## AuPdSnBi in P3m1
DFT (PBE) results
remark: doubtful
mean Fermi speed: 8.664 10⁵ m/s

## Li3Ag2F5 in Immm
HSE06 hybrid DFT results
computed bandgap: 2.61 eV

## SnO2 (stannic oxide) in P42/nmc
DFT (PBE) results
remark: doubtful
static k value: 134.7
measured: SnO2 (cassiterite, P42/mnm): static permittivity 14 (natural mineral, dielectric-liquid separation method)

## ordered NiSi0.25Ge0.75 in Pm, +2% biaxial strain in the (001) plane, other dimensions held
PET-OMAD-S (machine-learned potential) results
elastic strain energy: 11.15 meV per atom
average in-plane normal stress (+ tensile, − compressive): 6.618 GPa

## WCo2Al in Fm-3m, no spin
DFT-LDA results
remark: doubtful
electronic density of states near the Fermi level (within about 0.4 eV): 1.291 states/eV per atom

## InB5P6 in Cm
PET-OMat-S (machine-learned potential) results
bulk elastic modulus: 122 GPa

## MgPtAgGa in F-43m
rev-vdW-DF2 results
E_f: -0.34 eV/atom

## K4ZnPAs in R3m
DFT (PBE) results
E_f: -0.44 eV/atom

## Er2RuNi3 in P63/mmc
DFT (PBE) results
a-axis lattice constant: 5.037 angstrom
c: 8.566 angstrom

## KInOSe in Pmm2, -2.4% uniaxial strain along [100]
DFT (PBEsol) results
V/N: 25.2 Å³ per atom

## MoTiSi2 in R-3m
PET-OMat-S (machine-learned potential) results
softest optical mode frequency at q = 0 (negative if unstable): 120.2 cm-1

## CuAlSn2O6 in R3
MACE-MPA-0 (machine-learned potential) results
softest optical mode frequency at q = 0 (negative if unstable): 63.63 cm-1

## NiCuIn in P3m1, at 10 GPa
DFT (PBEsol) results
a-axis lattice constant: 4.187 angstrom
c: 10.34 angstrom
mass density: 10.03 g/cm³
mean nearest-neighbor separation: 2.512 angstrom
distance from copper to the closest atom in its first coordination shell: 2.532 angstrom
distance from Cu to its farthest first-shell neighbor: 3.009 angstrom

## defect chalcopyrite cadmium gallium selenide, -3% biaxial strain in the (001) plane
PBEsol+D3(BJ) results
computed bandgap: 1.35 eV
measured: unstrained CdGa2Se4 (I-4): band gap 2.47 eV (powder, 295 K, diffuse reflectance)

## Cd3In in Pm-3m, on the lattice of Ag3In
r2SCAN meta-GGA results
elastic stiffness constant C44: 11.91 GPa
Hill-averaged Poisson ratio: 0.430
polycrystalline longitudinal elastic wave velocity v_l: 4.125 km/s
polycrystalline transverse sound velocity: 1.444 km/s
Θ_D (elastic): 185.1 K

## IrPd2NiGe2 in P-4m2, +1.2% uniaxial strain along [100]
DFT (PBE) results
V/N: 15.1 Å³ per atom